First-principles data

Q: What does DFT (r2SCAN) give for anatase TiO2 in No. 141?
A: The reciprocal of the direction-averaged inverse hole effective mass is 1.468 m₀.
Measurements on it find a hole mass of 0.8 m_e (anatase, 298 K).

Task: estimate the DFT (PBE) result for barium tin titanium oxide (Ba3SnTi2O9) in No. 65 (remark: doubtful).
Answer: reciprocal of the direction-averaged inverse hole effective mass 1.207 m₀

Q: What does rSCAN give for cadmium zinc gallium oxide (CdZnGa4O8) in No. 216 (remark: doubtful)?
A: The reciprocal of the direction-averaged inverse hole effective mass is 1.976 m₀.

Task: estimate the WC result for aluminum nitride (AlN) ((10-10) in-plane biaxial strain of -2.4%).
Answer: reciprocal of the direction-averaged inverse hole effective mass 0.655 m₀

Q: What does PBE+rVV10L give for P2Se5 in Fdd2 (-2.4% biaxial strain in the (100) plane)?
A: The reciprocal of the direction-averaged inverse hole effective mass is 0.758 m₀.

Q: What does mBJ give for yttrium lead niobium oxide (YPb2NbO6) in No. 123 (fixed ScPb2NbO6 cell) (remark: doubtful)?
A: The reciprocal of the direction-averaged inverse hole effective mass is 0.714 m₀.

Q: What does DFT (PBE) give for Mg2TiSiO6 in No. 146 (-3% strain along [1-100], no Poisson relaxation)?
A: The reciprocal of the direction-averaged inverse hole effective mass is 1.553 m₀, the elastic strain energy is 10.68 meV/atom and the uniaxial tensile stress (negative in compression) is -11.47 GPa.

Q: What does DFT (PBE) give for lithium tantalum niobium oxide (Li2TaNbO6) in No. 148 (at a pressure of 12 GPa) (remark: doubtful)?
A: The reciprocal of the direction-averaged inverse hole effective mass is 0.820 m₀.

Q: What does r2SCAN+D4 give for Al4TeSe2S in No. 160?
A: The reciprocal of the direction-averaged inverse hole effective mass is 0.318 m₀.

Task: estimate the DFT (PBEsol) result for a sheet of As4Se3S3 (+2% uniaxial strain along a shortest lattice vector).
Answer: reciprocal of the direction-averaged inverse hole effective mass 0.570 m₀, elastic strain energy 0.451 meV/atom and uniaxial stress as force per unit width (positive for tension) 0.172 N/m

Q: What does DFT (r2SCAN) give for YInN2 in I4/mmm (remark: doubtful)?
A: The reciprocal of the direction-averaged inverse hole effective mass is 0.401 m₀.

Q: What does DFT-LDA give for Ge4SSeTe2 in No. 6 (under +2.25% shear between [100] and [010]) (remark: doubtful: the gap is so narrow that the bands may be inverted)?
A: The reciprocal of the direction-averaged inverse hole effective mass is 0.189 m₀.

Task: estimate the PBE+D3(BJ) result for ordered WS0.25Se1.75 in No. 156 ((0001) biaxial strain, ε∥ = +2.4%, ε⊥ = 0).
Answer: reciprocal of the direction-averaged inverse hole effective mass 0.850 m₀, elastic strain energy 16.13 meV/atom and ⟨σ∥⟩ (tension positive) 5.339 GPa

Task: estimate the DFT (PBE) result for ordered W0.5Mo0.5O3 in No. 25 ((001) in-plane biaxial strain of -1.2%) (remark: doubtful: the gap is so narrow that the bands may be inverted).
Answer: reciprocal of the direction-averaged inverse hole effective mass 1.655 m₀

Task: estimate the PBEsol+U result for Ge2SnTiO6 in No. 99.
Answer: reciprocal of the direction-averaged inverse hole effective mass 0.759 m₀

Task: estimate the DFT (PBEsol) result for Rb2PtI6 in Fm-3m (remark: doubtful: the gap is so narrow that the bands may be inverted).
Answer: reciprocal of the direction-averaged inverse hole effective mass 0.728 m₀

Q: What does DFT (PBE) give for aluminum yttrium lutetium oxide (Al2YLuO6) in No. 6 (remark: doubtful)?
A: The reciprocal of the direction-averaged inverse hole effective mass is 2.041 m₀.

Q: What does DFT (r2SCAN) give for cubic CsPbBr3 in Pm-3m?
A: The reciprocal of the direction-averaged inverse hole effective mass is 0.174 m₀.
Measurements on CsPbBr3 (Pnma) find a hole mass of 0.24 m_e (single crystal, angle-resolved photoelectron spectroscopy).

Q: What does DFT (PBE) give for KYHf2O6 in Amm2 (at 15 GPa)?
A: The reciprocal of the direction-averaged inverse hole effective mass is 1.391 m₀.

Q: What does r2SCAN+rVV10 give for sodium manganese fluoride (Na2MnF4) in No. 139 (remark: doubtful)?
A: The reciprocal of the direction-averaged inverse hole effective mass is 6.692 m₀.

Q: What does DFT (PBE) give for HfSiC2 in No. 156 ((11-20) in-plane biaxial strain of -1%) (remark: doubtful)?
A: The reciprocal of the direction-averaged inverse hole effective mass is 0.876 m₀.

Task: estimate the DFT (PBE) result for AgSbSSe in No. 160.
Answer: reciprocal of the direction-averaged inverse hole effective mass 0.177 m₀

Task: estimate the DFT (r2SCAN) result for cesium hafnium iodide (Cs2HfI6) in No. 225 (remark: doubtful).
Answer: reciprocal of the direction-averaged inverse hole effective mass 0.936 m₀

Task: estimate the mBJ result for TiGeSiO6 in No. 3 (ε_[001] = -3.6%, uniaxial) (remark: doubtful).
Answer: reciprocal of the direction-averaged inverse hole effective mass 3.140 m₀